Simulation summary

At the PBE0-1/3 level, rhombohedral RaPdBr₆ in R3̄m, #166 shows a calculated band gap Eg of 2.4 eV. As measured, CaF2 (fluorite, Fm-3m) has a band gap of 12.0 eV. According to sX-LDA, CaF2 in P42/mnm has a calculated band gap Eg of 8.9 eV. According to HSEsol, orthorhombic HfVW₂ in Cmmm, #65 (lattice fixed to that of NbVW₂) has a calculated band gap Eg of 0.0 eV. At the AM05 level, hexagonal Sc₃PtGa₂Al₃ in P6̄2m, #189 shows a calculated band gap Eg of 0.0 eV. Experimentally, CuAlSnSe4 (tetragonal) has a band gap of 1.9 eV. According to LDA, tetragonal CuAlSnSe₄ in I4̄, #82 has a calculated band gap Eg of 0.5 eV. At the HSE06 level, tetragonal Hf₂CN in P4/nmm, #129 shows a calculated band gap Eg of 0.0 eV. When unstrained TaIrGe (cubic half-Heusler (LiAlSi-type), F-43m) is measured, the band gap is 1.64 eV (ceramic, 300 K, UV-vis diffuse reflectance). According to r2SCAN, TaIrGe in F-43m (+1.6% biaxial strain in the (110) plane) has a calculated band gap Eg of 1.1 eV. According to rev-vdW-DF2, tetragonal SiGe₃O₈ in P4̄, #81 (biaxial ε∥ = +2.4%, (001) plane) has a calculated band gap Eg of 4.1 eV. According to DSH, orthorhombic CaO₂ (calcium peroxide) in Pna2₁, #33 (biaxial ε∥ = -1%, (001) plane) has a calculated band gap Eg of 8.2 eV. At the HSEsol level, trigonal LiZrSe₂ in P3̄m1, #164 (uniaxial strain ∥ [0001]: +0.75%) shows a calculated band gap Eg of 0.0 eV. According to HSE06, orthorhombic MgCd₅Te₆ in C222, #21 (+1.5% shear deformation between [010] and [001]) has a calculated band gap Eg of 1.7 eV. According to HSE06, rhombohedral LaIrH₆ in R3̄m, #166 (biaxial ε∥ = +1.2%, (112̄0) plane) has a calculated band gap Eg of 3.4 eV. According to HSE06, Cd5MgSe3Te3 in P3m1 has a calculated band gap Eg of 1.1 eV. At the HSE06 level, scheelite-type yttrium arsenate shows a calculated band gap Eg of 6.2 eV. According to revTPSS, ScGaB2N4 in Cmmm has a calculated band gap Eg of 0.0 eV. Experiment gives MgO2 (Pa-3) an optical gap of 4.41 eV (nanostructure, UV-Vis absorption). At the PBEsol level, cubic MgO₂ (magnesium peroxide) in Pa3̄, #205 (biaxial ε∥ = -1.5%, (001) plane) shows a calculated band gap Eg of 4.0 eV. In the lab, unstrained Si (orthorhombic o-Si24 (CAS zeolite type), Cmcm) shows a band gap of 1.3 eV (quasidirect, approximate). At the HSE06 level, open-framework silicon (Si24) in Cmcm, #63 (+2.25% shear deformation between [010] and [001]) shows a calculated band gap Eg of 1.0 eV. According to PBE0, trigonal Ba₂H₃Br in P3̄m1, #164 (+1.5% shear deformation between [112̄0] and [11̄00]) has a calculated band gap Eg of 3.8 eV. At the HISS+SOC level, rhombohedral GeBi₂Se₄ in R3m, #160 (remark: doubtful: the gap is so narrow that the bands may be crossed or inverted) shows a calculated band gap Eg of 0.0 eV. At the DSH level, monoclinic NaAuBaSe₂ in P2/c, #13 shows a calculated band gap Eg of 3.5 eV. According to HSE03+SOC, orthorhombic Mo₂Ru₃Ag₂Rh in Amm2, #38 has a calculated band gap Eg of 0.0 eV. According to optB88-vdW, orthorhombic SrYAgSe₃ in Cmcm, #63 has a calculated band gap Eg of 1.4 eV. According to MS1, tetragonal Rh₃CuNi₄ in P4/mmm, #123 has a calculated band gap Eg of 0.0 eV. According to HSE12s, trigonal CoCu₂In₂ in P3m1, #156 (at 4 GPa) (remark: doubtful: the cell isn't fully relaxed) has a calculated band gap Eg of 0.0 eV.